Calculations on K3AsS3 (space group P213) with r²SCAN+rVV10 yield a volume of 28.7 Å³ per atom.
With r²SCAN+U, we obtain for MnMoO4 (space group P63mc, hexagonal) a largest atomic moment of 4.01 μB, a magnetisation of 0.00 T and a lead of parallel spins over the best other order of -9 meV per magnetic atom.
With r2SCAN meta-GGA, we obtain for C3TaU2 (space group P-6m2, hexagonal) a largest atomic moment of 1.30 μB, a magnetisation of 0.23 T, a size of the spin polarisation at Fermi level of 29 % and a lead of parallel spins over the best other order of -13 meV per magnetic atom.
With r2SCAN meta-GGA, we obtain for ordered KIn0.5Al0.5Se2 (space group I-4, tetragonal) an energy of formation of -1.19 eV per atom.
With r2SCAN meta-GGA, we obtain for K2S2Se (space group Cmc21, orthorhombic) a volume of 28.0 Å³ per atom.
With r2SCAN meta-GGA, we obtain for MnPtGa (space group F-43m) a volume of 17.7 Å³ per atom. Experimentally, MnPtGa (P63/mmc) has a volume of 15.08 Å³/atom (diffraction).
With r2SCAN meta-GGA, we obtain for CrMoS4Zn (space group Imm2, orthorhombic) a density of 4.44 g/cm³, an energy above competing phases of 71 meV/atom and a cohesive energy of 4.12 eV/atom.
With r2SCAN meta-GGA, we obtain for LaEuO3 (space group P3m1) (remark: the magnetic order is undecided) a largest atomic moment of 5.98 μB, a magnetisation of 0.91 T and a lead of parallel spins over the best other order of 1 meV per magnetic atom.
With r²SCAN+U+rVV10, we obtain for Cl3NaTi (space group Pnma, orthorhombic) a volume of 21.8 Å³ per atom.
With r2SCAN meta-GGA, we obtain for Cr4NaS8V (space group Cm, monoclinic) a density of 3.53 g/cm³ and a cohesive energy of 4.22 eV/atom.
Calculations on NbPa3S4 (space group R-3m, rhombohedral) with r2SCAN meta-GGA (remark: the magnetic order is undecided) yield a largest atomic moment of 0.68 μB, a magnetisation of 0.11 T, a size of the spin polarisation at Fermi level of 57 % and a lead of parallel spins over the best other order of -4 meV per magnetic atom.
Calculations on BeF6Pd (space group P-1, triclinic) with r²SCAN+rVV10 yield a shear modulus of 15 GPa and a Young's modulus of 39 GPa.
With DFT (PBE), we obtain for BaCs2Sn4 (space group P21/m, monoclinic) an energy of formation of -0.37 eV per atom.
Calculations on InTi2W (space group Fm-3m, cubic) with r2SCAN meta-GGA yield a calculated band gap of 0.00 eV.
Calculations on Ba2CsInO9Pa2 (space group P3m1, trigonal) with HSE06 hybrid DFT yield a calculated least direct gap of 5.06 eV.
Calculations on Br9P2Rb3 (space group P-3m1, trigonal) with r²SCAN+rVV10 yield a density of 3.99 g/cm³, an energy above competing phases of -12 meV/atom and a cohesive energy of 2.73 eV/atom.
Calculations on NbSTa8 (space group P4/nmm, tetragonal) with r²SCAN+rVV10 yield an energy of formation of -0.24 eV per atom.
Calculations on Cd2(CN2)Cl2 (space group C2/m) with r2SCAN meta-GGA yield a volume of 16.9 Å³ per atom.
Calculations on K3TaTe4 (space group Cmc21) with DFT (PBE) yield a volume of 41.0 Å³ per atom.
Calculations on P4O6 (space group Cmcm) with r²SCAN+D4 yield a net moment of 0.00 μB per atom.
Calculations on BiI2Sn (space group R-3m, rhombohedral) with r2SCAN meta-GGA yield a density of 5.72 g/cm³, an energy above competing phases of 23 meV/atom and a cohesive energy of 2.39 eV/atom.
Calculations on CoCrF6Na (space group R3, rhombohedral) with r²SCAN+U yield a calculated band gap of 3.66 eV.
With r²SCAN+U+rVV10, we obtain for F6HgMnNa (space group P21, monoclinic) a density of 5.65 g/cm³ and an energy above competing phases of 46 meV/atom.
Calculations on PdS2Sn (space group C2/c, monoclinic) with HSE06 hybrid DFT yield a calculated least direct gap of 0.35 eV.
Calculations on FNbO4Th (space group Pnma, orthorhombic) with r2SCAN meta-GGA yield an energy of formation of -3.52 eV per atom.
Calculations on chalcopyrite BeP2Si with diffusion Monte Carlo on cohesion (with LDA's fixed nodes) yield a cohesive energy by diffusion Monte Carlo of 4.13 eV per atom.
With r²SCAN+rVV10, we obtain for F4RbSc (space group Cmcm, orthorhombic) a volume of 16.9 Å³ per atom.
Calculations on Ca2MgO7Si2 (space group P21/c, monoclinic) with HSE06 hybrid DFT yield a calculated least direct gap of 6.43 eV, a density of 3.00 g/cm³ and an energy above competing phases of 24 meV/atom. As measured, Ca2MgO7Si2 (akermanite, P-421m) has a density of 2.944 g/cm³ (from X-ray cell).
Calculations on PtSbSn2Sr (space group I4mm, tetragonal) with r2SCAN meta-GGA yield a density of 8.00 g/cm³, an energy above competing phases of 64 meV/atom, a cohesive energy of 3.98 eV/atom and a states at Fermi level of 0.19 per eV per atom.
Calculations on Cs2P2Pd (space group Cmcm, orthorhombic) with r2SCAN meta-GGA yield a net moment of 0.00 μB per atom.
With r²SCAN+rVV10, we obtain for Ba3NP (space group Pm-3m, cubic) a density of 4.95 g/cm³ and a cohesive energy of 3.89 eV/atom.
With r²SCAN+U, we obtain for F6MnNp (space group Fm-3m, cubic) a net moment of 0.00 μB per atom.